[HSE06 hybrid DFT] monoclinic RaPtBr5Cl (space group Cm, #8): mass density = 5.354 g/cm³, mean distance to the closest neighbouring atom = 2.527 Å, unit cell dimension a = 8.186 Å, length of lattice vector b = 10.49 Å, c lattice constant = 6.741 Å, β (conventional cell) = 113.4 degrees
[DFT (PBEsol)] monoclinic Hf4S(001) surface (space group P2/c, #13), 8.6 Å thick: surface energy = 2.13 J/m^2
[SevenNet-0 (machine-learned potential)] tetragonal NbRu3 (space group I4/mmm, #139): average volume per atom = 15.0 A^3/atom
[MS0] wolframite-type magnesium molybdate (space group P2/c, #13), point defect Fe_Mo, site fraction 1/4 (remark: doubtful: it includes the strain energy of another functional's geometry): energy of substitution = 6.04 eV
[DFT (PBEsol)] cubic MnAu2Zn (space group Fm-3m, #225): DOS within ~0.4 eV of EF = 0.443 states/eV per atom, DOS spin polarization near EF = -32.90 %, maximum atom-resolved spin moment = 3.722 μB, magnetocrystalline anisotropy energy (positive for an easy axis) = 0.000 meV atom⁻¹, magnetocrystalline anisotropy energy per unit volume (positive values favor an easy axis) = 0.000 MJ/m³, orbital moment m_orb of the most strongly magnetic element = -0.028 μB
[PET-OMat-S (machine-learned potential)] trigonal In5Ga3Te4Se4 (space group P3m1, #156), point defect As_Se (site 2 of 4), site fraction 1/12 (remark: doubtful: it includes the strain energy of another functional's geometry): energy of substitution = 1.07 eV
[HSE06+D3(BJ)] monoclinic ordered MoSe1.8Te0.2 (space group Cm, #8), ultrathin sheet, 2-layer stack: calculated minimum direct band gap = 1.658 eV [lab value: MoSe1.8Te0.2 (alloy, P63/mmc): optical gap 1.49 eV (1 layer, photoluminescence peak)]
[LDA+U] tetragonal ScTiTaO6(100) surface (space group P4_2nm, #102), 7.1 Å thick: conduction band minimum below the vacuum level = 4.96 eV
[DFT-LDA] cubic NaCrF6(001) surface (space group Fm-3m, #225), 8.1 Å thick (remark: doubtful): work function Φ = 7.66 eV
[r²SCAN+rVV10] orthorhombic NbW2Mo3 (space group Cmmm, #65), point defect W_Mo[0] (next to 4 Mo and 4 W), 36-atom host supercell, chemical potentials taken from the elemental phases: ΔEf = -0.05 eV
[DFT (PBEsol)] monoclinic Na5CuAs2 (space group C2/m, #12): average volume per atom = 22.4 A^3/atom
[MACE-MPA-0 (machine-learned potential)] tetragonal Ti4Fe2PdPtSb4 (space group I-4, #82): transverse acoustic velocity vT in polycrystalline form = 2.434 km s⁻¹, elastic Debye temperature θD = 310.8 K
[r²SCAN+SOC] TiRh2 (space group Cmmm), (100) surface, 7.6 Å film: DOS within ~0.2 eV of EF = 0.721 states/eV per atom
[r²SCAN+SOC] LaZnSi (space group I-4m2): DOS within ~0.4 eV of EF = 0.510 states/eV per atom
[r²SCAN+SOC] Pd6CuGa (space group P4/mmm), neutral Pd vacancy (site 1 of 2), 32-atom cell, from the pure elements: ΔEf = 1.10 eV
[HSE06 hybrid DFT] orthorhombic MnRhP (space group Pnma, #62): calculated energy band gap = 0.00 eV
[r²SCAN+D3(BJ)] monoclinic In2Ga2Se3Te (space group Pm, #6), point defect V_Ga[0] (site 4 of 4), simulation box of 32 atoms: mean outward relaxation of the nearest neighbours around the defect = -0.562 Å, maximum displacement of a host atom from its unrelaxed position = 1.686 Å
[r2SCAN meta-GGA] cubic ordered TaW0.5Mo0.5 (space group Fm-3m, #225), vanadium substituting for Mo, site fraction 1/8: DOS within ~0.4 eV of EF = 0.792 states/eV per atom
[HSE06 hybrid DFT] triclinic AgIn2Te3I (space group P1, #1): calculated maximum bandgap in the neighbourhood of the Fermi energy = 1.266 eV, calculated electronic gap between occupied and empty levels = 1.266 eV
[HSE06 hybrid DFT] monoclinic CeCoC2(010) surface (space group Cc, #9), 7.8 Å thick: DOS within ~0.2 eV of EF = 0.410 states/eV per atom
[DFT (PBEsol)] V2Ni3 (space group Cmcm), (001) surface, 8.2 Å film: DOS within ~0.2 eV of EF = 1.376 states/eV per atom, DOS spin polarization near EF = -0.96 %, maximum atom-resolved spin moment = 0.069 μB
[r2SCAN meta-GGA] Ba2SrTaO6 (space group P21/c): DOS within ~0.4 eV of EF = 0.982 states/eV per atom
[LAK] tetragonal FePt2Ni (space group P4/mmm, #123): DOS within ~0.4 eV of EF = 0.573 states/eV per atom, DOS spin polarization near EF = -57.42 %, maximum atom-resolved spin moment = 3.519 μB
[DFT (PBEsol)] rhombohedral AlNbC2(10-10) surface (space group R-3m, #166), 9.0 Å thick: surface energy = 3.27 J/m^2
[BEEF-vdW] orthorhombic TiCo (space group Pnma, #62), point defect V_Co[0], simulation box of 32 atoms: DOS within ~0.4 eV of EF = 0.896 states/eV per atom
[r2SCAN meta-GGA] ilmenite-type zinc metatitanate (space group R-3, #148), point defect Sb_Zn, site fraction 1/8: total magnetic moment per cell = 1 μB, maximum atom-resolved spin moment = 0.119 μB
[HSEsol] tetragonal NaH3ZnO3 (space group P4_2bc, #106): calculated minimum direct band gap = 5.052 eV
[SOGGA] Pd5Cu4 (space group I4/mmm), (101) surface, 6.7 Å film: work function Φ = 4.93 eV
[r2SCAN meta-GGA] tetragonal MnFe2PdNi2(110) surface (space group P4/mmm, #123), 7.4 Å thick: work function Φ = 4.55 eV
[r²SCAN+SOC] La2Ir2Pt2P3 (space group I-4m2), (100) surface, 8.2 Å film: DOS within ~0.2 eV of EF = 0.436 states/eV per atom
[optPBE-vdW] monoclinic In4Al4P6SbAs (space group Cm, #8): calculated energy band gap = 0.21 eV
[DFT (PBEsol)] tetragonal Ti2Ga3 (space group P4/m, #83): average volume per atom = 15.2 A^3/atom [lab value: volume 15.84 Å³/atom (diffraction)]